| Compound | Space group | System | experimental value | Method | Remark | Calculated band gap [eV] |
|---|---|---|---|---|---|---|
| Y₂InN₃ | P3̄m1 | - | - | HSE06@PBE | - | 1.71 |
| CdSiCS | P3m1 | -1.5% [0001] uniaxial strain | - | HSE06 | - | 1.73 |
| Ga₃AlO₆ | Cm | under 9 GPa | Al0.5Ga1.5O3 (alloy, monoclinic beta, C2/m): band gap = 5.15 eV (film, XPS energy loss onset) | PBE0@PBE | - | 5.63 |
| cubic perovskite cesium lead fluoride | - | - | - | PBE+D3(BJ) | - | 2.78 |
| SnZrTe₃ | R3m | - | - | r2SCAN | - | 0.00 |
| BaCaSn₂O₆ | P4/mmm | in the unit cell of BaPbSn₂O₆ | - | HSE06@PBE | - | 2.70 |
| TmLi₂In | Fm3̄m | in the unit cell of TmAu₂In | - | PBEsol | - | 0.00 |
| K₅AuPSb | P6₃mc | - | - | HSE06@PBE | - | 1.38 |
| γ-HMnO₂ | - | under 4 GPa | - | HSE06 | - | 3.04 |
| germanium carbide (GeC) | P6₃/mmc | - | - | LDA | - | 0.24 |
| CaAgGe | P-62m | +1% biaxial strain in the (0001) plane | - | rSCAN | - | 0.00 |
| TiNbS₃Te | P3m1 | - | - | PBE | - | 0.00 |
| 27R-silicon carbide | - | - | SiC (4H, P63mc): band gap = 3.26 eV (indirect) | LAK | - | 2.84 |
| SnSiO4 | Cmmm | -0.5% biaxial strain in the (001) plane | - | GW (G₀W₀@PBE) | - | 4.29 |
| β-Ga2O3 | C2/m | - | band gap = 4.56 eV (monoclinic beta, ceramic, UV-vis absorption) | PBE0@PBE | - | 4.75 |
| HfZrI8 | P2 | - | - | PBE+D3(BJ) | - | 1.76 |
| shandite Co₃InSnS₂ | - | [112̄0]–[0001] shear strain: +2.25% | - | GW (G₀W₀@PBE) | doubtful: the step to a band edge, which was taken from another method's bands, may not hold here | 0.51 |
| BaBrI | P3m1 | - | BaBrI (Pnma): optical gap = 5.35 eV (exciton peak in VUV luminescence excitation spectrum) | LDA | - | 3.53 |
| Sr2CaMoO6 | Fm-3m | - | Sr2CaMoO6 (P21/c): band gap = 2.7 eV (powder, diffuse reflectance) | HSE06@PBE | - | 3.94 |
| Na₂Li₂TeSe₃ | P3m1 | under 1 GPa | - | PBE+D3(BJ) | - | 0.00 |
| Al4Se3S | P3m1 | on the lattice of Ga4Se3S | - | GW (G₀W₀@PBE) | - | 1.82 |
| V2AlO4 | I41/amd | - | - | LDA | - | 0.00 |
| zirconium silicate (ZrSiO₄) | I4̄m2 | - | ZrSiO4 (body-centred tetragonal, I41/amd): band gap = 6.5 eV (approximate) | HSE06@PBE | - | 5.37 |
| WMoO₄ | - | isolated sheet | - | HSE06@PBE | - | 1.95 |